[HSE] orthorhombic CdPbGeO4 in Pmc2_1, +0.8% biaxial strain in the (100) plane (remark: doubtful): theoretical smallest direct gap = 0.310 eV
[HISS] orthorhombic GaIn4P2As3 in Imm2, +3% biaxial strain in the (001) plane: cell volume per atom = 26.4 Å³/atom
[r²SCAN] orthorhombic TiV2Co6Sn3 in Immm, at 8 GPa: length of lattice vector a = 4.177 Å, unit-cell edge length b = 5.960 Å, lattice parameter c = 12.54 Å, density = 9.146 g/cc, average nearest-neighbor distance = 2.557 Å, shortest Sn nearest-neighbour distance = 2.553 Å
[MACE-MPA-0 (machine-learned potential)] tetragonal Zr5ScRu2Pt4 in I4mm: E_form = -0.87 eV per atom
[HSE] CsKAsF6 in P3m1: wavenumber of the lowest-lying optical phonon at the Brillouin zone centre (negative if imaginary) = 40.37 cm⁻¹
[DFT-LDA] LiAgAl2S4 in I-42m (remark: doubtful: it includes the strain energy of another functional's geometry): E_form = -1.09 eV per atom
[DFT-LDA] orthorhombic SrN6 in Fddd (remark: doubtful: it includes the strain energy of another functional's geometry): E_form = -0.46 eV per atom; vs experiment: formation enthalpy 1.7 kcal/mol, or 0.0105 eV/atom
[rev-vdW-DF2] orthorhombic Te in Fmmm: cell volume per atom = 31.0 Å³/atom; vs experiment: Te (P3121): volume 33.99 Å³/atom (diffraction)